First-principles data

tetragonal Cd₃SSe₂ (No. 119), (100) facet, 8.6 Å thin film by GGA-PBE → electron affinity 4.39 eV
tetragonal ZrO₂, (100) facet, 9.1 Å thin film by GGA-PBE → electron affinity 2.19 eV; vs experimental value: ZrO2 (phase not stated): electron affinity 2.5 eV
OI-HfO₂, (001) facet, 15.1 Å thin film by vdW-DF-C09 → electron affinity 3.88 eV; vs experimental value: HfO2 (phase not stated): electron affinity 2.5 eV
tetradymite-type Sb₂SeTe₂, two-dimensional crystal, 1-layer by PBE+D3(BJ) → electron affinity 4.21 eV
Si, (111) facet, d_slab = 9.4 Å, hydrogen termination by r²SCAN → electron affinity 3.64 eV
orthorhombic Y₂O₃ (No. 56), (010) facet, 6.1 Å thin film by GGA-PBE → electron affinity 2.92 eV; vs experimental value: Y2O3 (Ia-3): electron affinity 1.84 eV
AlN (Fm-3m), (001) surface, 10.1 Å film by GGA-PBE → electron affinity 1.15 eV; vs experimental value: AlN (phase not stated): electron affinity 1.9 eV (clean surface, approximate)
monoclinic Ge₂STe (No. 8), (010) facet, 11.9 Å thin film by optB86b-vdW → electron affinity 4.21 eV
thorite (ThSiO₄), (100) facet, 10.7 Å thin film by DFT-LDA → electron affinity 2.90 eV
GaP, (110) facet, 9.6 Å thin film by vdW-DF-C09 → electron affinity 4.32 eV; vs experimental value: electron affinity 3.74 eV ((110) face, photoemission ionisation energy less the band gap)
Ga₄Se₃S, Cd at the Ga position (site 4 of 4) in a sheet, sublattice concentration 1/16 by GGA-PBEsol (remark: doubtful) → electron affinity 5.53 eV
rhombohedral GeSb₂Se₄ (No. 160), two-dimensional crystal, 1-layer by r²SCAN (remark: doubtful) → electron affinity 4.66 eV